Computed values

Formula & Symmetry & System & observed & Functional & Remark & Volume [Å³/atom] \\
\hline
Sn2Ni3Cu2 & C2/m & 3 GPa & - & SevenNet-l3i5 (machine-learned potential) & - & 15.6 \\
LaYSbBi & R3m & ε_[11-20] = +2%, uniaxial & - & PBEsol & - & 32.1 \\
MnNi3 & Pmmn & - & MnNi3 (Pm-3m): volume 11.60 Å³/atom (diffraction) & MEAM (force field) & - & 11.3 \\
Sc2STe2 & R-3m & - & - & r2SCAN+rVV10 & - & 26.2 \\
ScSbY2O6 & R3 & - & - & PBEsol & - & 13.5 \\
Al2Ta2Ti & P4/mbm & - & - & SevenNet-l3i5 (machine-learned potential) & - & 17.1 \\
AlGaPSb & P3m1 & - & - & PBEsol & - & 24.5 \\
Ga2HgCoSr & P4/mmm & - & - & SevenNet-0 (machine-learned potential) & - & 22.2 \\
GaBr2 & C2/m & - & - & rev-vdW-DF2 & - & 32.1 \\
C6F8O4 & P-1 & - & - & rVV10 & - & 11.9 \\
Nb5CuAl4 & P4/mmm & +1.6% biaxial strain in the (110) plane & - & optPBE-vdW & - & 16.7 \\
SnMnScN & P-6m2 & - & - & MACE-MPA-0 (machine-learned potential) & - & 16.2 \\
VCsN2 & Fd-3m & ε_[110] = -1%, uniaxial & - & r2SCAN & - & 18.0 \\
TiCuBaH6 & F-43m & ε_[111] = -1%, uniaxial & - & PBEsol & - & 12.0 \\
Sn3Zn4SiP8 & C2 & (001) in-plane biaxial strain of +2.4% & - & r2SCAN & - & 22.4 \\
SrNaSb & P63/mmc & - & - & SCAN+rVV10 & - & 31.3 \\
Cs3NaTe4 & Immm & - & - & PBEsol & - & 47.0 \\
SnBePSb & Cc & - & - & PBEsol & - & 23.2 \\
La6Bi3PSe2 & C2/m & - & - & BEEF-vdW & - & 32.9 \\
GaCuMg4 & I422 & 8 GPa & - & r2SCAN & - & 16.8 \\
MoWNbS6 & P3m1 & ε_[11-20] = -1.5%, uniaxial & - & GFN1-xTB (tight binding) & doubtful: it relaxed to a cell whose proportions differ from the given one's by over 8% & 16.6 \\
Ga2Al2AsSb3 & Fmm2 & - & - & r2SCANh & - & 27.3 \\
Zr3GeN & Cmcm & - & - & HSE06 & - & 16.7 \\
GaPtTi4 & I422 & - & - & r2SCAN & - & 16.7 \\
Al2Cd4Y3 & C2/m & - & - & HSE06 & - & 23.5 \\
post-perovskite MgGeO3 & Cmcm & +1% biaxial strain in the (001) plane & unstrained MgGeO3 (C2/c): volume 10.88 Å³/atom (293 K, diffraction) & LAK & - & 9.4 \\
Cr2CoSe4 & C2/m & (001) in-plane biaxial strain of -1.5% & - & PBEsol & - & 16.7 \\
Ag2Mo5 & C2/m & - & - & r2SCAN & - & 16.1 \\
Au2PdTa3 & P4/mmm & - & - & PBEsol & - & 16.5 \\
AgLaSrSTe2 & Cmcm & - & - & PBEsol & - & 28.3 \\
PtBaSi3 & I4mm & (001) in-plane biaxial strain of -1.5% & - & PET-OMAD-S (machine-learned potential) & - & 18.9 \\
C2H8FN4O4P & Cc & -2.4% uniaxial strain along [001] & unstrained C2H8FN4O4P (Cc): volume 9.40 Å³/atom (120 K, diffraction) & rVV10 & - & 9.2 \\